With DFT (LDA), we obtain for the (001) face of Te (tellurium) (space group Pm-3m, no. 221) (6.4 Å thick film) an E_vac − EF of 4.94 eV. Experimentally, Te (P3121) has a work function of 4.95 eV.
Calculations on the (110) surface of Heusler Ni2MnSn (space group Fm-3m) (6.4 Å film) with DFT (LDA) yield an E_vac − EF of 4.61 eV.
With DFT (LDA), we obtain for a sheet of TiPS3 (space group R-3) (3 layers) (remark: doubtful) an E_vac − EF of 4.40 eV.
With DFT (PBE), we obtain for the (010) surface of WMoGe2Si2 (space group Amm2) (9.3 Å film) an E_vac − EF of 4.32 eV.
With DFT (PBE), we obtain for the (11-20) face of WP (tungsten monophosphide) (space group P-6m2, no. 187) (8.0 Å thick film) an E_vac − EF of 4.46 eV.
Calculations on Hf2Zr2AuCu(100) surface (space group C2/m, no. 12) (16.9 Å thick film) with DFT (PBE) yield an E_vac − EF of 3.88 eV.
Calculations on ScVSi2(100) surface (space group Pmn21, no. 31) (5.4 Å thick film) with rSCAN yield an E_vac − EF of 3.97 eV.
Calculations on the (110) surface of NiIr (space group P4/mmm) (7.5 Å film) with DFT (PBE) yield an E_vac − EF of 5.21 eV.
With DFT (PBEsol), we obtain for MgAgAs-type LuNiSb(110) surface (10.9 Å thick film) an E_vac − EF of 3.80 eV.
Calculations on Si substituting for P in a sheet of MgP2SnS6 (1 in 6) with DFT (r2SCAN) (remark: doubtful) yield an E_vac − EF of 5.73 eV.
Calculations on the (001) face of FeSb2 (iron diantimonide) (space group Pnnm, no. 58) (7.8 Å thick film) with DFT (PBEsol) (remark: doubtful) yield an E_vac − EF of 4.36 eV.
With DFT (PBE), we obtain for B27 titanium monosilicide(010) surface (3.6 Å thick film) an E_vac − EF of 4.26 eV.